Calculations on CsInPd (F-43m) (at 1.5 GPa) with DFT (PBE) yield an average volume per atom of 32.9 Å3/atom. With DFT (PBEsol), we obtain for SSn2Te (Cm) (-3% uniaxial strain along [100], other dimensions held) an avg. NN distance r_NN of 2.887 Å, a shortest center-to-vertex distance in the Te coordination polyhedron of 3.067 Å and a maximum first-shell bond length around tellurium of 3.102 Å. With DFT (r2SCAN), we obtain for CGe3Si4 (P-43m) a unit-cell parameter a of 5.243 Å, a mass per unit volume of 3.944 g/cm³, an avg. NN distance r_NN of 2.152 Å, a shortest center-to-vertex distance in the C coordination polyhedron of 2.025 Å and a maximum first-shell bond length around carbon of 2.025 Å. With DFT (PBEsol), we obtain for MgS5Zn4 (R3m) (+3% biaxial strain in the (0001) plane) a hole effective mass (harmonic mean over directions) of 0.463 m_0, a total energy per atom referenced to zero strain of 14.62 meV per atom and a ⟨σ_∥⟩ (tension positive) of 3.930 GPa. With HSE06@PBE, we obtain for alpha-LiNOSi (-3.6% uniaxial strain along [010]) a calculated energy gap of 7.05 eV. With r²SCAN+SOC, we obtain for niobium disilicide (Cmcm) (remark: doubtful: it includes the strain energy of another functional's geometry) an E_f of -0.40 eV per atom. As measured, NbSi2 (P6222) has a formation enthalpy of -138 kJ/mol (298 K). Calculations on anatase titania (I41/amd) with GFN1-xTB (tight binding) yield an average volume per atom of 10.2 Å3/atom. In the lab, TiO2 (I41/amd) shows a volume of 11.17 Å³/atom (diffraction). With DFT (r2SCAN), we obtain for CdZn4S3Se2 (R3m) an average volume per atom of 21.9 Å3/atom. Calculations on Heusler FeCo2In (Fm-3m) (-1.5% biaxial strain in the (001) plane) with DFT (PBE) yield a magnetic moment per atom of 1.30 μB/atom. Calculations on AlI6Ti (R3) (on the lattice of TiCrI6) with rVV10 yield a compression modulus of 21 GPa. Calculations on FeCo2Pt (Cm) with DFT (PBEsol) yield a magnetic moment per atom of 1.65 μB/atom. Calculations on Ga4PBi2Sb (I-42m) (+4.5% uniaxial strain along [001], other dimensions held) with DFT (PBE) yield a total energy per atom referenced to zero strain of 12.22 meV per atom and a longitudinal stress in uniaxial tension (+) or compression (−) of 2.939 GPa.